{"compound": "copper diphosphide", "space_group": "P2_1/c", "system": "+0.75% shear strain between [010] and [001]", "method": "GGA-PBE", "energy relative to the unstrained cell [meV/atom]": 0.225, "shear stress [GPa]": 0.560}
{"compound": "wurtzite boron phosphide", "method": "GGA-PBEsol", "elastic constant C33 [GPa]": 464.7, "elastic constant C44 [GPa]": 133.7}
{"compound": "HfZr2SiO8", "space_group": "C2/m", "system": "-3% uniaxial strain along [100], other dimensions held", "method": "GGA-PBEsol", "mean electron mass [m_e]": 0.66}
{"compound": "sodium nickel oxide (Na4NiO3)", "space_group": "Cc", "method": "PBE+U", "volume [Å³/atom]": 15}
{"compound": "Sb3InSe2Te4", "system": "2D form", "method": "GGA-PBE", "lattice constant a [Å]": 4.219, "lattice constant b [Å]": 7.349, "mean distance to the nearest neighbour [Å]": 2.919, "height between the outermost atoms [Å]": 7.023, "shortest distance from Sb to its first shell of neighbours [Å]": 2.893, "longest distance from Sb to its first shell of neighbours [Å]": 3.200}
{"compound": "Hf3ZrC3P", "space_group": "Pmmm", "method": "MACE-MPA-0 (machine-learned potential)", "shear modulus (Hill average) [GPa]": 136.2, "Young's modulus (Hill average) [GPa]": 333.8, "Poisson's ratio (Hill average)": 0.226, "longitudinal speed of sound in a polycrystal [km/s]": 6.102, "transverse speed of sound in a polycrystal [km/s]": 3.633, "elastic Debye temperature [K]": 497.3}
{"compound": "ordered Y3Sc0.5Al0.5N4", "space_group": "C2/m", "method": "PET-OMAD-S (machine-learned potential)", "bulk modulus [GPa]": 172}
{"compound": "ordered MgS0.5Se0.5", "space_group": "P4/mmm", "system": "+0.75% uniaxial strain along [110]", "method": "r²SCAN", "mean electron mass [m_e]": 0.32}
{"compound": "LiLaMo2O8", "space_group": "I-4", "method": "MACE-MPA-0 (machine-learned potential)", "volume [Å³/atom]": 14}
{"compound": "MgCrPBr", "space_group": "Pmm2", "system": "+4.5% shear strain between [010] and [001]", "method": "HSE06", "theoretical band gap [eV]": 0.0}
{"compound": "MoSeTe", "space_group": "R3m", "method": "LDA", "lowest optical phonon at the zone centre (negative if imaginary) [cm⁻¹]": 141.0}
{"compound": "vanadium molybdenum rhenium sulfide (V2MoReS8)", "system": "2D form", "method": "GGA-PBEsol", "density of states within about 0.2 eV of the Fermi level [states/eV per atom]": 0.367}
{"compound": "Co3O4", "space_group": "Fd-3m", "method": "AM05", "remark": "not the ground state", "largest spin moment on one atom [μB]": 2.268, "experimental value": "ordered moment = 3.26 μB (spinel, powder, for Co, 4.2 K, neutron diffraction)"}
{"compound": "TeMoO6", "space_group": "P4mm", "method": "rSCAN", "remark": "doubtful", "hole mass (harmonic mean over directions) [m_e]": 1.482}
{"compound": "lead zirconium niobium oxide (Pb2ZrNbO6)", "space_group": "P4mm", "method": "GGA-PBEsol", "energy of formation [eV/atom]": -2.3}
{"compound": "Hf2MnGa2Si", "space_group": "Pbcm", "method": "GGA-PBE", "net moment [μB/atom]": 0.0}
{"compound": "tantalum tungsten carbide (TaWC)", "space_group": "C2/m", "method": "MACE-MPA-0 (machine-learned potential)", "remark": "without LO-TO splitting", "top optical phonon [cm-1]": 574}
{"compound": "ordered Sc0.8Ga0.2N", "space_group": "C2/m", "method": "r²SCAN", "remark": "doubtful: it includes the strain energy of another functional's geometry", "energy of formation [eV/atom]": -1.8}
{"compound": "ordered Mg0.75Zn0.25O", "space_group": "C2/m", "system": "+2.25% shear strain between [100] and [010]", "method": "rigid-ion Morse (force field)", "energy relative to the unstrained cell [meV/atom]": 1.461, "shear stress [GPa]": 2.213}
{"compound": "GeSb2SeTe3", "space_group": "Imm2", "method": "GGA-PBEsol", "energy of formation [eV/atom]": 0.0}
{"compound": "InCu3O2", "space_group": "R-3m", "system": "+2.4% biaxial strain in the (0001) plane", "method": "CHGNet 0.3.0 (machine-learned potential)", "volume [Å³/atom]": 15}
{"compound": "scandium aluminate", "space_group": "C2/m", "system": "-2% uniaxial strain along [010]", "method": "GGA-PBE", "energy relative to the unstrained cell [meV/atom]": 4.266, "uniaxial stress, positive in tension [GPa]": -6.213}
{"compound": "Mg2Zn3O5", "space_group": "R3m", "system": "-2% uniaxial strain along [0001]", "method": "SevenNet-0 (machine-learned potential)", "volume [Å³/atom]": 12}
{"compound": "Li4SrSe2I2", "space_group": "P4/mmm", "system": "+4.5% shear strain between [001] and [100]", "method": "GW (G0W0@PBE)", "theoretical band gap [eV]": 3.8}